Simulation summary

We ran PET-OMat-S (machine-learned potential) on tetragonal zirconia (space group P4₂/nmc) (under uniaxial strain of +3% in the [001] direction) and found that its V/N is 12 Å³ per atom. Experimentally, unstrained ZrO2 (P42/nmc) has a volume of 11.16 Å³/atom (diffraction).
We ran DFT (LDA) on MoWS4 (space group P-6m2) (-1% biaxial strain in the (0001) plane) and found that its V/N is 17 Å³ per atom.